Calculated properties

formula  space group  case  theory  remark  volume [Å³ per atom]  measured
HfTaIr6  Fm-3m  -  DFT (PBEsol)  -  14.9  -
GaAl5SbAs5  Pmm2  -  GFN1-xTB (tight binding)  -  22.7  -
NiSnBi  No. 166  -  DFT-LDA  -  21.8  -
YbSb2O4I  P4/mmm  -  optPBE-vdW  -  17.7  -
Be2Zn3SSe4  No. 119  -  r2SCAN meta-GGA  -  19.8  -
Hf2TiNi4Ge4  No. 71  uniaxially strained by -0.8% along [010]  r²SCAN+rVV10  -  14.2  -
MoNi3Ag4  R3m  -  PET-OMat-S (machine-learned potential)  -  14.9  -
ZrPtSi  No. 62  uniaxially strained by +2% along [001]  r2SCAN meta-GGA  -  16.5  unstrained ZrPtSi (Pnma): volume = 16.17 Å³/atom (295 K, diffraction)
ordered In0.25Al0.75P0.25As0.75  No. 25  -  DFT (PBEsol)  -  23.5  -
CF5NS2  No. 2  -  HSE06+D3  doubtful: two programs disagree under rev-vdW-DF2  15.5  volume = 15.72 Å³/atom (diffraction)
VSi4C5  R3m  -  DFT (PBEsol)  -  10.6  -
Cs2KMoBr6  No. 225  -  optPBE-vdW  -  37.6  -
La3CuN3  P4/mmm  -  HSE06 hybrid DFT  -  17.6  -
Pb2Bi2S3Po2  No. 164  -  DFT-LDA  -  28.4  -
ordered Hg0.5Cd0.5S0.5Te0.5  No. 160  -1% biaxial strain parallel to (0001)  DFT (PBEsol)  -  29.3  -
Nb5Ru  Cmmm  -  r2SCAN meta-GGA  -  17.1  -